Task: estimate the rev-vdW-DF2 result for HfAgGa in P-6m2 (remark: without LO-TO splitting).
Answer: ω_max(Γ) 211 cm⁻¹

Q: What does GW (G₀W₀@HSE06) give for CuGaSeTe in I212121, no. 24?
A: The theoretical bandgap is 1.30 eV.
In the lab, CuGaSeTe (I-42d) shows a band gap of 1.4 eV (film, optical transmittance and reflectance).

Task: estimate the WC result for Co2HfGa in P4/mmm.
Answer: DOS near EF (about ±0.2 eV) 0.732 states/eV per atom and average Fermi velocity 2.788 10⁵ m/s

Task: estimate the PBEsol result for ZrPt8 in I4/mmm, no. 139.
Answer: atomic volume 15.4 Å³ per atom

Task: estimate the r2SCAN result for Bi2O2Te in I4/mmm (-0.8% biaxial strain in the (001) plane).
Answer: cell length a 3.957 angstrom, c-axis length 12.88 angstrom, ρ 9.512 g/cm3, ⟨dNN⟩ 2.553 angstrom, shortest bond length from O to its first coordination sphere 2.334 angstrom and distance from O to its farthest first-shell neighbor 2.334 angstrom
As measured, unstrained Bi2O2Te (tetragonal layered, I4/mmm) has a = 3.98, c = 12.7 Å.

Task: estimate the mBEEF result for Rb2HfCl2I4 in C2/m, no. 12 (-1% strain applied along the [100] axis).
Answer: theoretical bandgap 2.80 eV

Q: What does PET-MAD-S 1.6 (machine-learned potential) give for Sc4S4TeSe in C2/m?
A: The ΔEf is -2.03 eV/atom.

Task: estimate the SCAN result for InGa5P6 in R3, no. 146.
Answer: ΔEf -0.42 eV/atom

Q: What does r2SCAN give for NaBrF2 in P63/mmc, no. 194 (pressurized to 16 GPa)?
A: The dilatation ΔV/V is -23.75 %.

Task: estimate the PET-OMat-S (machine-learned potential) result for Ti5Pt3 in P4/mmm, no. 123.
Answer: frequency of the lowest Γ-point optical mode (negative values denote imaginary frequencies) 59.79 cm⁻¹

Task: estimate the SevenNet-l3i5 (machine-learned potential) result for SrPbAlNbO6 in F-43m, no. 216 (remark: doubtful: the cell and its end members may not have kept one structure).
Answer: ΔE_mix vs. Fm-3m Sr2AlNbO6 and Fm-3m Pb2AlNbO6 0.620 meV atom⁻¹

Q: What does rVV10 give for Lu2Sc2S4BrCl3 in Fmm2, no. 42?
A: The atomic volume is 25.1 Å³ per atom.

Q: What does HSE06 give for Ti2NbCu3 in P-6m2, no. 187 (remark: doubtful: it includes the strain energy of another functional's geometry)?
A: The ΔEf is 0.25 eV/atom.

Task: estimate the PET-OMat-S+D3(BJ) (machine-learned potential) result for HfZrS3Se in Pm, no. 6 (+2% strain applied along the [001] axis).
Answer: strain energy 3.390 meV atom⁻¹ and uniaxial stress (tension positive) 2.389 GPa

Task: estimate the r2SCAN result for Hf3ZrC2N2 in Pmm2.
Answer: ΔEf -1.58 eV/atom

Task: estimate the r2SCAN result for SrTiPt2Ga in I-4m2, no. 119 (remark: without LO-TO splitting).
Answer: ω_max(Γ) 247 cm⁻¹